DFT results

Task: estimate the rev-vdW-DF2 result for SnPtS4 (#156) (under biaxial strain of -3% in the (0001) plane, other dimensions fixed).
Answer: ⟨d_NN⟩ 2.464 angstrom, distance from platinum to the closest atom in its first coordination shell 2.384 angstrom and longest Pt–neighbour distance in the first coordination sphere 2.390 angstrom

Q: What does r2SCAN give for cesium bismuthide (Cs3Bi) (#194)?
A: The mean atomic volume is 59 Å³ per atom.

Q: What does HSE06 give for RbPbRhF6 (#216) (at a pressure of 6 GPa) (remark: doubtful)?
A: The directionally averaged hole effective mass (harmonic mean) is 5.101 m_0.

Q: What does r²SCANh give for CsRb2AsO4 (I-42m) (on the lattice of CsK2AsO4)?
A: The calculated direct band gap is 5.159 eV.

Q: What does LDA give for ReCo2Si (#225) (remark: doubtful)?
A: The E_form is 0.0 eV/atom.

Task: estimate the PET-MAD-S 1.6 (machine-learned potential) result for SrCu4Sn2 (#140) (biaxial ε_∥ = +1.2%, (001) plane).
Answer: mean atomic volume 19 Å³ per atom

Task: estimate the MEAM (force field) result for CrCo7 (#123) (biaxial ε_∥ = +1.5%, (001) plane).
Answer: strain energy 4.104 meV per atom and mean biaxial stress (tension positive) 3.864 GPa

Q: What does r²SCAN+rVV10 give for MgMnIrPt (#216) (remark: not the ground state)?
A: The mean atomic volume is 14 Å³ per atom.

Task: estimate the PET-MAD-S 1.6+D3(BJ) (machine-learned potential) result for Cd4S2SeTe (#5).
Answer: mean atomic volume 28 Å³ per atom

Q: What does r²SCAN+rVV10 give for Ru2NiCu2Al5 (Cm)?
A: The density of states N(E) averaged over approximately E_F ± 0.2 eV is 0.401 states/eV per atom.

Task: estimate the PBEsol result for Cu2Co3In3 (#189).
Answer: magnetization M 0.4 μB per atom

Q: What does PBEsol give for Au3InBi (#156) (biaxial ε_∥ = +1%, (0001) plane)?
A: The mean atomic volume is 23 Å³ per atom.

Experiment gives unstrained UPSe (P4/nmm) a volume of 21.30 Å³/atom (diffraction).
Q: What does PBEsol give for UPSe (P4/nmm) (+1.6% uniaxial strain along [001])?
A: The mean atomic volume is 20 Å³ per atom.

Task: estimate the r2SCAN result for Hf3NbRu3Co (#38).
Answer: magnetization M 0.2 μB per atom

Q: What does MACE-MPA-0 (machine-learned potential) give for Mo3NbW2Ag2 (#25) (at a pressure of 3 GPa)?
A: The mean atomic volume is 16 Å³ per atom.

Q: What does PBEsol give for Cs2TlPO4 (#44) (remark: without LO-TO splitting)?
A: The highest optical phonon frequency at Γ is 984 cm-1.